First-principles data

crystal & symmetry & case & theory & result & experiment \\
\hline
Au1 F4 Li1 & Cmc2_1 & - & r²SCAN+rVV10 & volume 12.7 Å^3/atom & Au1 F4 Li1 (C2/c): volume 12.22 Å³/atom (diffraction) \\
PbBi2O4 & P1 & - & optB86b-vdW & volume 18.2 Å^3/atom & - \\
In16Sn16O55Se & P-43m & - & HSE06 & calculated band gap including spin-orbit coupling 2.02 eV & - \\
O8 Ti3 Zn2 & P-1 & - & r2SCAN & G-modulus 79 GPa; Young's modulus 210 GPa & - \\
C2 Re2 Ta1 & P6_3/mmc & rich: C & r2SCAN & surface energy of the easiest face's energetically favored termination at the upper limit of the C chemical potential 3.26 J/m^2; work function of the most stable termination of the lowest-energy surface in the C-rich limit 4.91 eV & - \\
In3 Te2 & P-3m1 & - & r²SCAN+rVV10 & bulk modulus B0 28 GPa & - \\
As4 Co2 Cs1 La1 Ni2 & P-4m2 & - & r2SCAN & bulk modulus B0 60 GPa & - \\
ordered In0.5Ga0.5Te & Pnma & (001)-oriented surface & r²SCAN+rVV10 & ionization potential (semilocal DFT) 4.73 eV; semilocal EA 3.95 eV & - \\
CsIr(SO4)2 & P-3 & - & HSE06 & volume 15.3 Å^3/atom & - \\
scheelite-type GdVO4 & - & - & r2SCAN & E_f -3.23 eV/atom & - \\
Be3 Nb1 & P6_3/mmc & - & r2SCAN & volume 10.6 Å^3/atom & - \\
Be1 P4 Sr2 Zn3 & P-3m1 & (02-21)-oriented surface & the study of adsorption in HSE06 (starting from r²SCAN's structures) & energy of adsorption of CO from the Heyd–Scuseria–Ernzerhof (HSE06) functional -0.43 eV & - \\